Simulation summary

Calculations on trigonal CsLi3Te2 (space group No. 164) with DFT (r2SCAN) yield a D_calc of 3.91 g/cm^3, a decomposition energy ΔEd (compound minus competing phases) of 25 meV atom⁻¹ and a cohesion energy of 2.86 eV per atom.
Calculations on VN2Br2 (space group Immm) with HSE06+D3 yield a calculated minimum direct band gap of 2.68 eV and a D_calc of 3.69 g/cm^3.
With hybrid DFT (HSE06), we obtain for orthorhombic Li2PtH2 (space group No. 71) a calculated energy gap of 0.00 eV.
Calculations on rhombohedral Y2GeI2 (space group No. 166) with r²SCAN+rVV10 yield an atomic volume of 32.4 Å³ per atom.
Calculations on rhombohedral AgSbTe2 (silver antimony telluride) (space group No. 166) with DFT (PBE) yield an atomic volume of 28.7 Å³ per atom. Experiment gives AgSbTe2 (P4/mmm) a volume of 27.91 Å³/atom (293 K, diffraction).
Calculations on SmAg5Sb2 (space group P4/nmm) with DFT (r2SCAN) yield a D_calc of 9.09 g/cm^3, a decomposition energy ΔEd (compound minus competing phases) of 18 meV atom⁻¹ and a DOS(EF) of 0.20 per eV per atom.
With DFT (r2SCAN), we obtain for cubic perovskite SrCuO3 a D_calc of 5.88 g/cm^3, a cohesion energy of 4.37 eV per atom and a DOS(EF) of 0.51 per eV per atom.
Calculations on monoclinic Rb4CO2(C2O4)2 (space group No. 10) (gap: HSE06, wavelength: 589, thickness: 500) with DFT (r2SCAN) yield a calculated Kane energy at the minimum direct band gap of 0.00 eV.
Calculations on fluorite-type LaH2 (space group Fm-3m) with DFT (r2SCAN) yield a compression modulus of 64 GPa. Measurements on it find a bulk modulus of 66.7 GPa (at room temperature, by high-pressure x-ray diffraction).
With DFT (r2SCAN), we obtain for Mn5PdSn2 (space group P4/mmm) (remark: the magnetic order is undecided) a maximum on-site magnetic moment of 4.06 μ_B, a saturation magnetization of 0.00 T, a Fermi-level spin polarization magnitude of 0.0 % and an energy of the lowest non-ferromagnetic order relative to the ferromagnetic state of -99 meV per magnetic atom.
Calculations on triclinic FeCrCl4 (space group No. 2) with r²SCAN+U yield a D_calc of 2.94 g/cm^3 and a decomposition energy ΔEd (compound minus competing phases) of 15 meV atom⁻¹.
With r²SCAN+U+rVV10, we obtain for orthorhombic TiCl3 (titanium(III) chloride) (space group No. 70) a net spin moment of 0.00 μB per atom.